First-principles data

Q: What does MACE-MPA-0 (machine-learned potential) give for CdPb3Te2Se2 in Cm, monoclinic (SL with (m, n) = (1, 1))?
A: The formation energy is -0.46 eV/atom.

Task: estimate the PET-MAD-S 1.6 (machine-learned potential) result for Cd3ZnS2Te2 in Pm.
Answer: incompressibility 49 GPa

Task: estimate the PBE result for SnPdCu2 in Pmn2_1, orthorhombic.
Answer: density of states within about 0.4 eV of the Fermi energy 0.347 states/eV per atom

Q: What does PBE+D3(BJ) give for TiSnSe2S2 in P3m1 (4 + 4 superlattice)?
A: The average volume per atom is 22.1 A^3/atom.

Q: What does PBEsol give for La3Lu in Imm2?
A: The density of states within about 0.4 eV of the Fermi energy is 1.587 states/eV per atom.

Q: What does PBE give for SbAsFeGaO6 in R3, rhombohedral (SL with (m, n) = (1, 1)) (remark: not the ground state)?
A: The mass density is 5.152 g/cm3, the mean nearest-neighbour (NN) spacing is 1.894 Å, the a is 5.606 Å, the unit cell dimension c is 14.86 Å, the average bond length from Sb to its 3 closest atoms is 2.044 Å and the average bond length from As to its 3 closest atoms is 1.847 Å.

Q: What does r2SCAN give for ordered In0.5Al0.25Ga0.25Sb0.5As0.5 in Pm, monoclinic (SL with (m, n) = (1, 1)) (remark: doubtful: it includes the strain energy of another functional's geometry)?
A: The formation energy is -0.34 eV/atom.

Task: estimate the LDA result for SnCaF2I2 in P4mm, tetragonal.
Answer: elastic stiffness c33 29.81 GPa, elastic stiffness c44 16.35 GPa, highest Γ-point phonon frequency of the simulation cell 304.8 cm-1 and Poisson's ratio (Voigt–Reuss–Hill average) 0.265

Task: estimate the r²SCAN+D4 result for a sheet of InGaS2 (remark: doubtful).
Answer: electron affinity χ 4.04 eV

Task: estimate the PET-OMat-S (machine-learned potential) result for wurtzite gallium phosphide.
Answer: average volume per atom 20.9 A^3/atom
Measurements on GaP (F-43m) find a volume of 20.24 Å³/atom (diffraction).

Task: estimate the PET-MAD-S 1.6+D3(BJ) (machine-learned potential) result for BiNaSe2 in P3m1, trigonal.
Answer: formation energy -0.67 eV/atom

Task: estimate the PBE+D3(BJ) result for a freestanding sheet of NbNI (bilayer, parallel stacking, I over I).
Answer: a 3.350 Å, mean nearest-neighbour (NN) spacing 2.351 Å, thickness between the outermost atoms 20.33 Å and distance between the centres of the two layers 12.10 Å

Task: estimate the rev-vdW-DF2 result for a freestanding sheet of GeBiSbS4 (remark: doubtful).
Answer: electron affinity χ 6.21 eV

Q: What does PBEsol give for tungsten trioxide (WO3) in R-3c, rhombohedral?
A: The mass density is 7.164 g/cm3, the mean nearest-neighbour (NN) spacing is 1.900 Å, the a is 5.319 Å, the unit cell dimension c is 13.16 Å and the average bond length from W to its 6 closest atoms is 1.900 Å.
Experimentally, WO3 (P21/c) has a density of 7.16 g/cm³ (specific gravity).

Task: estimate the r2SCAN result for In6AsPSb4 in P3m1, trigonal (SL with (m, n) = (1, 1)) (remark: doubtful: it includes the strain energy of another functional's geometry).
Answer: formation energy -0.26 eV/atom

Task: estimate the PBE result for AlNb2C MAX phase in P6_3/mmc, hexagonal.
Answer: density of states within about 0.4 eV of the Fermi energy 0.384 states/eV per atom

Q: What does PBE+D3(BJ) give for CaBaNCl in R3m, rhombohedral?
A: The theoretical VBM–CBM gap is 1.91 eV.

Q: What does PBE give for a freestanding sheet of B2S2Te (two monolayers stacked with a 180° twist, sulfur above sulfur)?
A: The theoretical VBM–CBM gap is 0.00 eV.

Task: estimate the PBE result for ordered Zr0.5Ti0.5Si0.5Ge0.5 in Pm, monoclinic (SL with (m, n) = (1, 1)).
Answer: formation energy -0.75 eV/atom

Q: What does revTPSS give for Ti2PdPtGeSi in P-4m2 (2 + 2 superlattice)?
A: The formation energy is -0.74 eV/atom.

Task: estimate the PBE result for Ni2PtPdCo2Fe2 in Pmmm, orthorhombic (SL with (m, n) = (1, 1)) (remark: doubtful: it includes the strain energy of another functional's geometry).
Answer: formation energy -0.08 eV/atom

Task: estimate the PBEsol result for InTaSe2 in P-6m2, hexagonal.
Answer: theoretical VBM–CBM gap 0.00 eV

Q: What does optB88-vdW give for ordered ZrSTe0.5Se0.5 in P3m1, trigonal?
A: The density of states within about 0.4 eV of the Fermi energy is 0.184 states/eV per atom.

Q: What does MS2 give for PbCdCs2Br6 in P4/mmm, tetragonal (SL with (m, n) = (1, 1)) (remark: doubtful: it includes the strain energy of another functional's geometry)?
A: The formation energy is -1.39 eV/atom.

Q: What does rVV10 give for a sheet of In2Te3 (two layers, turned 180°, Te over Te)?
A: The density of states within about 0.2 eV of the Fermi energy is 0.467 states/eV per atom.

Q: What does PBE give for Pb2ZrRuO6 in R3m?
A: The density of states within about 0.4 eV of the Fermi energy is 0.304 states/eV per atom and the highest spin magnetic moment among all atomic sites is 1.389 μ_B.

Task: estimate the PBE+D3(BJ) result for a freestanding sheet of zinc indium sulfide (ZnIn2S4) (2L, θ = 180°, S atop Zn) (remark: doubtful).
Answer: density of states within about 0.2 eV of the Fermi energy 0.100 states/eV per atom

Q: What does PBE+D3(BJ) give for ordered SnTe0.5S0.5Se in Cm, monoclinic (SL with (m, n) = (1, 1))?
A: The average volume per atom is 26.3 A^3/atom.

Task: estimate the PBE+D3(BJ) result for a freestanding sheet of hafnium diselenide (HfSe2) (untwisted bilayer, Se over a subsurface Se site of the other layer).
Answer: valence band maximum below the vacuum level 5.45 eV

Q: What does r2SCAN give for indium (In) in P6_3/mmc, hexagonal?
A: The theoretical VBM–CBM gap is 0.00 eV.
In the lab, In (I4/mmm) shows a band gap of 0 eV (a metal, no gap).

Task: estimate the PBE+D3(BJ) result for ZrTiCl8 in P-1 (2 + 2 superlattice).
Answer: formation energy -1.81 eV/atom

Q: What does PBE give for BiCuNiMn2Sb in P-4m2, tetragonal (SL with (m, n) = (2, 2)) (remark: doubtful: it includes the strain energy of another functional's geometry)?
A: The formation energy is 0.15 eV/atom.